First-principles data

Compound  Symmetry  observed  Theory  Result
BiSeI  Pnma  BiSeI (Pnma): smallest direct gap 1.39 eV (film, room-temperature photoluminescence peak)  HSE  calculated direct band gap 2.20 eV
La3InB  Pm-3m  -  r2SCAN+rVV10  net magnetic moment μ 0.00 μ_B/atom
rhombohedral YBr3  R-3  formation enthalpy -845.6 kJ/mol (298 K, solution calorimetry in 4 N HX)  r2SCAN+rVV10  ΔEf -2.13 eV/atom
rhombohedral SnSb2Te3I2  R-3m  -  r2SCAN+rVV10 with independent particles and HSE06's gap  IPA optical dielectric constant 19.72; polarization anisotropy of the absorption onset 0.00 eV; α(589 nm) 62.90 per μm